Computed values

NdRh₂As [Cmcm] by r2SCAN meta-GGA (remark: 4f moments left out) => net moment 0.0 μB per atom
ThRu₃B₂ [P6/mmm], (112̄1) facet by r2SCAN meta-GGA (remark: on (11−21), with the saddle 0.67 eV below the gas) => barrier to splitting gaseous H2O in r2SCAN 0.00 eV
AlAs by HSE06 hybrid DFT => theoretical least direct gap 2.87 eV, theoretical band gap with spin-orbit coupling 1.99 eV [experiment: smallest direct gap = 3.0 eV (298 K), band gap = 2.16 eV (cubic, indirect)]
Y₄Pt₃ [R3̄] by r2SCAN meta-GGA => energy of formation -1.2 eV per atom
LaPt₃Al₂ [P6/mmm] by r2SCAN meta-GGA => bulk modulus 159 GPa
Mg4Ti5MoO16 [P1] by r2SCAN meta-GGA => largest atomic moment 0.88 μB, magnetisation 0.00 T, lead of parallel spins over the best other order -27 meV per magnetic atom
PSe [P21/c], (304) surface by r2SCAN+rVV10 => surface energy 0.1 J/m²
Tm₃Ga₅O₁₂ garnet by HSE06+D3 (remark: 4f levels left out) => theoretical band gap 5.5 eV
CaFe2O4-type SrY₂O₄ by r2SCAN+rVV10 => volume 14 Å³ per atom [experiment: volume = 14.58 Å³/atom (diffraction)]
beta-CrPO4 [Cmcm] by r2SCAN+U+rVV10 => largest atomic moment 2.40 μB, magnetisation 0.00 T, lead of parallel spins over the best other order -9 meV per magnetic atom [experiment: ordered moment = 2.5 μB (β, CrVO4 type, for Cr, neutron diffraction)]
La(HCO₂)₃ [R3m], neutral vacant La site (Va_La) by r2SCAN meta-GGA => change of the net moment by a vacancy 1 μB
Y₂TiN [Immm], spin polarisation off by r2SCAN meta-GGA => volume 21 Å³ per atom
Bi2Ge3O9 [P63/m], Se on Ge's site by the study of a defect in HSE06 (with r2SCAN's lattice and size correction) => defect's donor level by HSE06, below the conduction-band bottom 3.21 eV, defect's deepest level by HSE06, from the nearer band edge 1.42 eV
ScAg₂ [I4/mmm], (110) facet by r2SCAN+rVV10 => surface energy 1.4 J/m²
Ti₃Ta₂C₄ [C2/m] by r2SCAN meta-GGA => surface energy of the lowest termination of the easiest face 2.01 J/m², work function of the lowest termination of the easiest face 4.01 eV
Y₃AlC₃ [Pmma] by r2SCAN+rVV10 => energy of formation -0.5 eV per atom